Computed values

intermetallic Ta12Cu3Ni (I4/mmm) / GGA-PBEsol / minimum optical phonon frequency ω_min at the Γ point (imaginary modes negative): 13.46 cm⁻¹
indium cadmium gallium fluoride InCdGaF6 (P312) / PET-MAD-S 1.6 (machine-learned potential) / minimum optical phonon frequency ω_min at the Γ point (imaginary modes negative): 50.34 cm⁻¹
intermetallic Zr3W (Immm) / GGA-PBEsol / mean density of states in a window of roughly ±0.2 eV centred on E_F: 1.167 states/eV per atom / Fermi-surface average of v_F: 3.683 10⁵ m/s / G_Hill: 45.73 GPa / E_Hill: 121.1 GPa / ν (Hill average): 0.324 / speed of sound (longitudinal, polycrystalline): 4.334 km/s
intermetallic Sc4Co2NiZn (R-3m), uniaxial strain ∥ [1-100]: +4.5% / LDA / mean density of states in a window of roughly ±0.2 eV centred on E_F: 0.736 states/eV per atom
lead silver iridium fluoride PbAg2IrF8 (P2/m) / optPBE-vdW (remark: doubtful: it includes the strain energy of another functional's geometry) / formation energy: -1.67 eV per atom
platinum niobium sulfide PtNb2S6 (C2/m), (001) biaxial strain, ε = -2.4% / r²SCAN+D3(BJ) / length of lattice vector a: 11.55 Å / lattice parameter b: 3.193 Å / lattice parameter c: 9.901 Å / ρ_calc: 5.743 g/cc / nearest-neighbor distance averaged over all atoms: 2.390 Å / min. Nb–1NN distance: 2.460 Å
Ta2Sn2S6TeSe (Cm) / PET-OMAD-S (machine-learned potential) / formation energy: -0.63 eV per atom
In4GaSb5 (R-3m) / MACE-MPA-0 (machine-learned potential) / G_Hill: 18.06 GPa / E_Hill: 47.96 GPa / elastic constant C11: 70.21 GPa / elastic constant C12: 28.98 GPa / elastic constant C13: 40.26 GPa / elastic constant C33: 58.64 GPa
CdP2 (Pna21), at 1 GPa / HSE / longest center-to-vertex distance in the P coordination polyhedron: 2.192 Å / volume change: -1.545 %
intermetallic V6RuCo (Pm-3) / SevenNet-l3i5 (machine-learned potential) / formation energy: -0.22 eV per atom
Ta2Ir5Co (Amm2), -1% biaxial strain in the (001) plane / r²SCAN / length of lattice vector a: 4.373 Å / lattice parameter b: 5.455 Å / lattice parameter c: 9.571 Å / ρ_calc: 20.10 g/cc / nearest-neighbor distance averaged over all atoms: 2.674 Å / min. Co–1NN distance: 2.659 Å
36H-SiC, (0001) biaxial strain, ε = +1% / r²SCAN (remark: without LO-TO splitting) / maximum zone-center phonon frequency (no LO-TO splitting): 963 cm⁻¹; vs measured: unstrained SiC (3C (zinc blende), F-43m): highest zone-centre phonon 797.5 cm⁻¹ (292 K, FTIR reflectance)
intermetallic IrPb (P63/mmc) / optB88-vdW / volume per atom: 21.8 Å³/atom; vs measured: volume 19.21 Å³/atom (diffraction)
full-Heusler YPd2Sb / GGA-PBEsol / mean density of states in a window of roughly ±0.2 eV centred on E_F: 0.304 states/eV per atom / Fermi-surface average of v_F: 5.665 10⁵ m/s / elastic constant C11: 113.4 GPa / elastic constant C12: 125.6 GPa / elastic constant C44: 42.28 GPa
PbGe8C (R3m) / MACE-MPA-0 (machine-learned potential) / bulk modulus B_0: 57 GPa
Ca2Ni3CuSnSi (P3m1) / r²SCAN / bulk modulus B_0: 73 GPa